{"formula": "beta-triniobium octabromide", "xc": "PET-OMat-S+D3(BJ) (machine-learned potential)", "V/N [Å³ per atom]": 26, "measured": "volume = 25.64 Å³/atom (diffraction)"}
{"formula": "tetragonal Sn5GeSi2", "sg": "I-42m, No. 121", "xc": "GFN1-xTB (tight binding)", "V/N [Å³ per atom]": 29}